DFT results

PbGeAs₂ [No. 122], with the lattice vectors of CdGeAs₂ by HSE06 hybrid DFT → calculated E_gap 0.0 eV
Hg₃Al₃S₃IBr₂ [No. 157] by DFT-LDA → calculated E_gap 0.9 eV
zinc selenide (ZnSe), +3% strain applied along the [111] axis by HSE06 hybrid DFT → calculated E_gap 2.3 eV [measured: unstrained ZnSe (F-43m): band gap = 2.69 eV (direct)]
ordered Mg₀.₅Hg₀.₅S [No. 166] by QSGW → calculated E_gap 3.5 eV
YAgTe2 [P-3m1] by r2SCAN meta-GGA → calculated E_gap 0.9 eV
Zn₂Sb₂O₇ [No. 15], with the lattice vectors of Zn₂V₂O₇ by HSE06 hybrid DFT → calculated E_gap 2.7 eV
Ag₄S₃O₃ [No. 1], (100) biaxial strain, ε = -1% by TASK → calculated E_gap 0.4 eV
Au4Se4Br3Cl [P1] by r²SCAN+D3(BJ) → calculated E_gap 0.5 eV
ordered Sn₀.₂₅Ge₀.₇₅S [No. 6], (001) biaxial strain, ε = -1.2% by Hartree-Fock → calculated E_gap 5.8 eV [measured: Sn0.25Ge0.75S (Pnma): band gap = 1.4 eV (nanostructure, diffuse reflectance)]
HfSiC2 [P3m1], -0.5% uniaxial strain along [0001] by r2SCAN meta-GGA → calculated E_gap 1.6 eV
Mg2PH [R-3m] by r2SCAN meta-GGA → calculated E_gap 0.0 eV
Y₂Co₂In [No. 71] by WC → calculated E_gap 0.0 eV
skippenite (Bi₂Se₂Te) [No. 166], pressure: 1.5 GPa by HSE06+D3(BJ) → calculated E_gap 1.0 eV [measured: Bi2Se2Te (alloy, R-3m) at ambient pressure: band gap = 0.25 eV (ARPES at 10-80 K)]
Ge₆SiO₈ [No. 216] by MS1 → calculated E_gap 2.8 eV
2H-tungsten disulfide, (0001) biaxial strain, ε = -1% by HSE06+D3(BJ) → calculated E_gap 1.6 eV [measured: unstrained WS2 (P63/mmc): band gap = 1.3 eV (approximate)]
silicon ditelluride (SiTe₂) [No. 14] by HSEsol+SOC → calculated E_gap 1.1 eV